Computed values

compound	space group	case	method	remark	result	measured
TiNbGeSi3	C2	-1% uniaxial strain along [100]	r2SCAN meta-GGA	doubtful: it includes the strain energy of another functional's geometry	energy difference ΔE with respect to the unstrained lattice 3.484 meV atom⁻¹	-
Nb3Ru2Al7	Fmmm	-1.5% biaxial strain in the (100) plane	GGA-PBEsol	-	computed E_gap 0.00 eV	-
orthorhombic Ba2 O9 Sn3 Sr1	Cmmm, orthorhombic	-	MACE-MPA-0 (machine-learned potential)	-	incompressibility 134 GPa	-
monoclinic Hf1 Ni1 Si4 Ti2	Pm, monoclinic	-	PET-OMat-S (machine-learned potential)	-	GH 58.70 GPa; E_VRH 155.1 GPa	-
AlB2-type TiB2	P6/mmm	-	vdW-DF-cx	-	V/N 8.5 Å^3/atom	volume = 8.55 Å³/atom (diffraction)
monoclinic Co3 Ta1 Ti2	Cm, monoclinic	-2.4% strain along [001], no Poisson relaxation	GGA-PBEsol	-	density of states N(E) averaged over approximately EF ± 0.4 eV 0.977 states/eV per atom; energy difference ΔE with respect to the unstrained lattice 6.104 meV atom⁻¹; longitudinal stress in uniaxial tension (+) or compression (−) -6.349 GPa	-
trigonal Al3 As1 Sb2	P3m1, trigonal	-	r2SCAN meta-GGA	-	electron effective mass 0.14 m_e	-
ferroelectric NaNO2	-	+1.6% strain along [001], no Poisson relaxation	HSE06@PBE	-	computed E_gap 4.39 eV	unstrained NaNO2 (Imm2): optical gap = 3.14 eV (293.15 K, optical absorption edge)
cubic In2 Sn1	Fm-3m, cubic	-	GGA-PBEsol	-	computed E_gap 0.00 eV	-
tetragonal Al5 N6 Y1	P4/mmm, tetragonal	-	GGA-PBEsol	-	V/N 9.6 Å^3/atom	-
monoclinic Fe1 Li1 O8 S2	C2/m, monoclinic	at 2 gigapascals	SCAN	-	largest atomic spin magnetic moment 4.183 μ_B	Fe1 Li1 O8 S2 (P21/c) at ambient pressure: ordered moment = 4.33 μB (for Fe, 1.85 K, neutron powder diffraction)
orthorhombic Fe3 Ni4 Pd4 Pt1	Pmm2, orthorhombic	-	GGA-PBE	-	a-axis length 3.735 Å; b 3.790 Å; cell parameter along the c axis 11.17 Å; crystallographic density Dx 10.74 g cm⁻³; average nearest-neighbor distance ⟨dNN⟩ 2.585 Å; shortest Pd–X distance (X in the first shell) 2.632 Å	-
monoclinic Pt1 Se4 W1	P2/m, monoclinic	-	rVV10	-	V/N 22.6 Å^3/atom	-
tetragonal Ga1 In3 Pt2	P-4m2, tetragonal	+2% uniaxial deformation along [100]	GGA-PBE	-	V/N 21.5 Å^3/atom	-
orthorhombic Ge1 Si5 Sn2	Cmm2, orthorhombic	-	PET-OMAD-S (machine-learned potential)	-	Debye characteristic temperature from elastic data 338.8 K	-
monoclinic Ta1 W4	C2/m, monoclinic	-	GGA-PBE	doubtful: it includes the strain energy of another functional's geometry	heat of formation -0.05 eV/atom	-
trigonal Hg1 S2 Zn1	P3m1, trigonal	-	HSE03	-	computed E_gap 1.30 eV	-
orthorhombic Be1 Hg1 Te4 Zn2	Pmm2, orthorhombic	ordered Pmm2 structure with 29% unlike-atom pairs	GGA-PBEsol	-	V/N 27.9 Å^3/atom	-
rhombohedral Al2 As1 Sb1	R3m, rhombohedral	sheared by +3% between the [1-100] and [0001] axes	PBE+D3(BJ)	-	computed E_gap 0.47 eV	-
orthorhombic Se10 Ta3 V1	Amm2, orthorhombic	at 0.5 gigapascals	GGA-PBEsol	doubtful: the gap is so narrow that the bands may be crossed or inverted	computed E_gap 0.13 eV	-
tetragonal Cs2 Fe4 O7 Zn2	P42/mnm, tetragonal	-	r2SCAN meta-GGA	-	largest atomic spin magnetic moment 3.540 μ_B	-
orthorhombic Ge1 O4 Si1	Fmmm, orthorhombic	at 8 gigapascals	GGA-PBE	-	electron effective mass 0.57 m_e	-
monoclinic N5 Nb2 Ta2 Ti1	C2/m, monoclinic	under biaxial strain of +1% in the (010) plane	SevenNet-0 (machine-learned potential)	-	energy difference ΔE with respect to the unstrained lattice 4.022 meV atom⁻¹; mean in-plane stress σ∥ (positive = tensile) 5.835 GPa	-
ScIn2GaN4	Cm	-1.5% biaxial strain in the (001) plane	GGA-PBEsol	-	energy difference ΔE with respect to the unstrained lattice 4.704 meV atom⁻¹; mean in-plane stress σ∥ (positive = tensile) -3.491 GPa	-
orthorhombic O4 Si1 Sn1	Cmmm, orthorhombic	sheared by +2.25% between the [001] and [010] axes	HSE06@PBE	-	computed direct band gap 4.174 eV	-
cubic perovskite BaTiO3	-	-	GW (G0W0 from LDA)	-	computed E_gap 3.12 eV	band gap = 3.41 eV (thermal gap from high-temperature equilibrium conductivity (above 600 C), conductivity minimum vs PO2)
rhombohedral Ba2 Bi1 O6 Ta1	R-3, rhombohedral	under biaxial strain of -2% in the (0001) plane	HSE06@PBE	-	computed E_gap 3.74 eV	Ba2 Bi1 O6 Ta1 (R-3): band gap = 3.2 eV (film, 40 nm, optical absorption)
beta-GaSe	-	-	HSE06@PBE	-	computed direct band gap 1.723 eV	smallest direct gap = 1.97 eV (powder, diffuse reflectance)
Ru5Ni	P-6m2	-	SevenNet-0 (machine-learned potential)	-	softest optical mode frequency at q = 0 (negative if unstable) 34.98 cm⁻¹	-
Br2 Co1 S2 V1	-	free-standing 2D crystal, isotropic in-plane strain of +0.75%	RPBE	-	largest atomic spin magnetic moment 1.661 μ_B	-
body-centered cubic Ti	-	-	DFT-LDA	-	V/N 16.0 Å^3/atom	volume = 17.68 Å³/atom (298 K, diffraction)
rhombohedral C3 Nb2 Si1 Ta2	R3m, rhombohedral	-1.5% uniaxial deformation along [0001]	r2SCAN meta-GGA	-	density of states N(E) averaged over approximately EF ± 0.2 eV 0.524 states/eV per atom	-